First-principles data

BaPbSn2O6 (P4/mmm, No. 123) by LAK -> mean electron effective mass 0.26 m_e
CdTiH3F3 (Pmmm), -2.4% uniaxial strain along [010] by PBEsol -> density of states within about 0.2 eV of the Fermi level 0.116 states/eV per atom, spin polarisation near the Fermi level 54.65 %, largest spin moment on one atom 0.330 μB, energy relative to the unstrained cell 6.864 meV/atom, uniaxial stress, positive in tension -5.699 GPa
GeSnS2Se2, two-dimensional (2D) nanosheet by r2SCAN -> ionization energy 6.15 eV
CsCdI2Br (Pmmm, No. 47) by LDA (remark: without LO-TO splitting) -> highest zone-center phonon frequency 170 cm-1
VN (P63/mmc, No. 194) by PBEsol -> density 6.415 g/cm³, mean distance to the nearest neighbour 2.042 Å, lattice constant a 2.719 Å, lattice constant c 10.50 Å, mean distance from the V site to its 6 nearest neighbours 2.046 Å; vs measured: VN (face-centred cubic, Fm-3m): density 6.13 g/cm³
BaMnGe (P4/nmm, No. 129), -2.4% equibiaxial strain in (001) by vdW-DF-cx -> density of states within about 0.2 eV of the Fermi level 0.555 states/eV per atom, largest spin moment on one atom 3.502 μB; vs measured: unstrained BaMnGe (P4/nmm): ordered moment 3.7 μB (powder, for Mn, neutron diffraction)
Mn3Fe2Ni5 (P4/mmm, No. 123), under biaxial strain of +1.5% in the (001) plane, other dimensions fixed by PBE -> density of states within about 0.2 eV of the Fermi level 0.899 states/eV per atom, spin polarisation near the Fermi level -62.07 %, largest spin moment on one atom 3.535 μB, energy relative to the unstrained cell 5.041 meV/atom, mean in-plane stress, positive in tension 4.907 GPa
MgCdSSe (Pmm2), +1% uniaxial strain along [010] by HSE06@PBE -> calculated smallest direct gap 2.542 eV
ZnTeO4 (P2/c, No. 13) by CHGNet 0.3.0 (machine-learned potential) (remark: without LO-TO splitting) -> highest zone-center phonon frequency 660 cm-1
MnZn3 (P4/mmm, No. 123) by PBE -> lattice constant a 3.879 Å, lattice constant c 3.662 Å, density 7.568 g/cm³, mean distance to the nearest neighbour 2.667 Å, shortest distance from Zn to its first shell of neighbours 2.667 Å, longest distance from Zn to its first shell of neighbours 2.743 Å
ZrTaCo6Al4 (Pmm2) by PET-OMat-S (machine-learned potential) -> volume 13.0 Å³/atom
Ba2ScTaO6 (P4/mmm, No. 123), P4/mmm configuration, 67% heteroatomic pairs by HSEsol (remark: doubtful: it includes the strain energy of another functional's geometry) -> energy relative to the Pmm2 order -38.19 meV/atom